[rev-vdW-DF2] SbBO3 (P21): formation energy per atom = -1.9 eV atom⁻¹
[r2SCAN+rVV10] BaSnI4 (P2/c): G = 7.4 GPa, modulus of elasticity = 19.9 GPa
[r2SCAN+rVV10] Cl₆Pb₂Ra (Immm): total (electronic + ionic) dielectric constant = 26
[hybrid DFT (HSE06)] AsNa₂SbSe₄ (P1): computed band-gap energy = 1.5 eV
[PET-OMAD, anharmonic (SCPH), static frequency at 300 K (on a structure that the potential relaxed and DFT didn't)] cubic BiK₃, temperature: 300: static frequency of the lowest Γ-point optical phonon at 300 K from SCPH with a machine-learned potential = 53 cm-1
[r2SCAN+D4] MoSSe (P6̄m2): formation energy per atom = -0.9 eV atom⁻¹
[Boltzmann equation in r2SCAN] O₃Rb₂Th (C2/m), temperature: 300: r2SCAN BTE lattice thermal conductivity at 300 K, averaged over x, y and z = 1.41 W m-1 K-1
[r2SCAN+rVV10] CsInSCl2 (Pnma): ρ_calc = 3.78 g cm⁻³, energy above the convex hull of competing phases = 42 meV atom⁻¹, cohesive energy = 3.42 eV atom⁻¹
[linear response in r2SCAN] CaRh2 (Fd-3m): λe-ph = 1.76 [measured: electron–phonon coupling constant = 0.63 (polycrystal, by McMillan's formula, McMillan equation)]
[r2SCAN+D4] AgC₄N₃ (Ima2): smallest separation ΔE_min to the next band for near-edge hole states = 0.01 eV, minimum eigenvalue of the hole effective-mass tensor = 1.16 m0, effective hole mass mh* along the direction of largest mass = 6.61 m0, splitting between the top two valence bands at the VBM = 0.35 eV, average in-plane hole effective mass = 1.72 m0
[the Wannier-Mott model (on r2SCAN's masses and permittivity)] MgNaSb (F4̄3m): a_exc (Wannier-Mott) = 47.6 Å, exciton binding energy in the hydrogenic Wannier model = 0.019 eV
[r2SCAN+rVV10] AsBr₆K (R3̄): formation energy per atom = -0.6 eV atom⁻¹
[hybrid DFT (HSE06)] Cu2Th5As2O8 (I4/mmm): computed band-gap energy = 0.4 eV
[DFT (r2SCAN)] HgLi₉ (R3̄m): ρ_calc = 2.28 g cm⁻³, energy above the convex hull of competing phases = 9 meV atom⁻¹, cohesive energy = 1.58 eV atom⁻¹, DOS at EF = 0.47 per eV per atom
[rev-vdW-DF2] AlCH (P4/nmm): ρ_calc = 2.02 g cm⁻³, energy above the convex hull of competing phases = 150 meV atom⁻¹
[at 0 K, r2SCAN] F₃MoO₂Tl (P2₁): largest clamped electro-optic coefficient = 5.48 pm/V, largest n³r at constant strain = 35.0 pm/V, maximum clamped electro-optic figure of merit n³r/ε (ε along the field) = 2.41 pm/V